Calculations on V5Ir in Cmmm with SevenNet-0 (machine-learned potential) yield a frequency of the lowest Γ-point optical mode (negative values denote imaginary frequencies) of 79.98 cm⁻¹.

With PET-MAD-S 1.6 (machine-learned potential), we obtain for Al5C3N in P63mc ((10-10)-plane biaxial strain: -1.5%) an energy relative to the unstrained structure of 5.710 meV atom⁻¹ and a mean in-plane stress σ∥ (positive = tensile) of -5.483 GPa.

With Stillinger-Weber (force field), we obtain for HgZn5S6 in P3m1 a Hill-averaged shear modulus GH of 22.87 GPa, a Young's modulus E in the Hill approximation of 62.52 GPa, a stiffness matrix element C11 of 106.6 GPa, a stiffness matrix element C12 of 59.67 GPa, a stiffness matrix element C13 of 63.08 GPa and a stiffness matrix element C33 of 120.7 GPa.

Calculations on Zn8SeTe7 in P3m1 ((10-10)-plane biaxial strain: -1%) with HSE yield a calculated minimum direct band gap of 1.629 eV, an energy relative to the unstrained structure of 1.676 meV atom⁻¹ and a mean in-plane stress σ∥ (positive = tensile) of -0.957 GPa.

With HSE, we obtain for Cu5Ag in P2/m a calculated Eg of 0.00 eV.

Calculations on AsSeF in P21/m with rev-vdW-DF2 yield a V/N of 21.0 Å³/atom.

With HSE, we obtain for VAl5 in P6322 (remark: doubtful: it includes the strain energy of another functional's geometry) a formation energy of -0.18 eV atom⁻¹.

Calculations on Au2PSe4 in I-42m with HSE (remark: doubtful: it includes the strain energy of another functional's geometry) yield a formation energy of 0.04 eV atom⁻¹.

Calculations on RbKAuAs in Ama2 (at a pressure of 6 GPa) with r²SCAN yield a calculated minimum direct band gap of 1.145 eV.

Calculations on RuCuAl4 in R-3m with HSE yield a frequency of the lowest Γ-point optical mode (negative values denote imaginary frequencies) of 95.01 cm⁻¹.

In experiments on CuSeO3 (monoclinic, P21/c) at ambient pressure, the ordered moment is 0.46 μB (for Cu, 1.5 K, neutron diffraction). With HSE03, we obtain for CuSeO3 in P-1 (at 6 GPa) (remark: not the ground state) a maximum local spin moment of 0.752 μ_B.

Calculations on Zn2Pb2AsP2Sb in C2 with DFT-LDA yield a D(E) averaged from about 0.2 eV below to about 0.2 eV above EF of 0.078 states/eV per atom.

Calculations on Ba2MgAs2 in Cmc21 with GGA-PBEsol yield a V/N of 31.5 Å³/atom.

Calculations on K4OBrI in I4mm with GGA-PBEsol yield a V/N of 32.3 Å³/atom.

Calculations on FeCo2Rh in I-4m2 (at a pressure of 4 GPa) with r²SCAN yield a net spin moment of 1.90 μB/atom.

Calculations on LaAuGe2 in R-3m with HSE12s (remark: without LO-TO splitting) yield a highest-frequency Γ mode without LO–TO splitting of 185 cm⁻¹.